crystal & symmetry & system & expt. & method & remark & highest Γ-point phonon frequency [1/cm] \\
\hline
molybdenum diarsenide & C2/m & started as C2 & - & GGA-PBEsol & without LO-TO splitting & 309 \\
Hf4V2CN & P-3m1 & - & - & MACE-MPA-0 (machine-learned potential) & without LO-TO splitting & 460 \\
RbLiGa2S4 (rubidium lithium gallium sulfide) & I-4 & +2% biaxial strain in the (100) plane & - & GGA-PBEsol & without LO-TO splitting & 358 \\
Ti4TaRu3Al2 & P4mm & - & - & GGA-PBEsol & without LO-TO splitting & 340 \\
CdZn3Se2Te2 & R3m & +2.25% uniaxial strain along [11-20] & - & N12 & without LO-TO splitting & 222 \\
MnPd2In intermetallic & Fm-3m & at 2.5 GPa & - & r²SCAN & without LO-TO splitting & 191 \\
HfPt2Ga intermetallic & P6_3/mmc & - & - & GGA-PBEsol & without LO-TO splitting & 227 \\
PtSe (platinum selenide) & R3m & - & - & PET-OMAD-S (machine-learned potential) & without LO-TO splitting & 229 \\
AuAlS2 (gold aluminum sulfide) & I-42d & - & - & GGA-PBEsol & without LO-TO splitting & 438 \\
SnSi2Ge3 & Cm & +2% biaxial strain in the (001) plane & - & GGA-PBEsol & without LO-TO splitting & 432 \\
Mg4IrRhSn2 intermetallic & P-6m2 & - & - & GGA-PBEsol & without LO-TO splitting & 289 \\
niobium ditelluride & R3m & - & NbTe2 (monoclinic distorted 1T, C2/m): highest zone-centre phonon 254.1 cm⁻¹ (Raman spectroscopy) & optPBE-vdW & without LO-TO splitting & 223 \\
Mg2BrI3 & Pm & -3% uniaxial strain along [010] & - & r2SCAN+D3(BJ) & without LO-TO splitting & 282 \\
SnCd4Se5 (tin cadmium selenide) & I-4 & +3% biaxial strain in the (001) plane & - & GGA-PBEsol & without LO-TO splitting & 177 \\
Pt2CuLi intermetallic & Pmmm & - & - & MACE-MPA-0 (machine-learned potential) & without LO-TO splitting & 384 \\
RhPd5 intermetallic & P4/mmm & - & - & PET-OMat-S (machine-learned potential) & without LO-TO splitting & 216 \\